Simulation summary

Crystal; Symmetry; System; measured; Method; Result
NaCl-type BaTe; -; +2% biaxial strain parallel to (001); -; PBEsol on HSE06 bands with spin–orbit coupling; "isotropic average of the electron mobility at T = 300 K 48.55 cm²/Vs; electron mobility at 300 K averaged over directions in the strained plane 47.38 cm²/Vs; electron mobility μ_⊥ (perpendicular to the strained plane, T = 300 K) 50.90 cm²/Vs"
LaSnPb2; P4/mmm; -; -; r2SCAN; average volume per atom 29.4 Å^3/atom
TaGa2; P6/mmm; -; -; WC; "density of states within about 0.2 eV of the Fermi energy 0.490 states/eV per atom; average v_F 4.581 10⁵ m/s"
α-LiAlO2; -; at p = 4.5 GPa; "LiAlO2 (R-3m) at ambient pressure: a = 2.8, c = 14.216 Å (powder, X-ray diffraction); LiAlO2 (α, R-3m) at ambient pressure: density = 3.41 g/cm³"; PBEsol; "lattice parameter a 2.784 Å; unit-cell parameter c 13.99 Å; theoretical density 3.496 g/cm^3; average distance from each atom to its closest neighbor 1.947 Å; d_min(O–first shell) 1.905 Å; maximum distance from O to its first-shell neighbors 2.073 Å"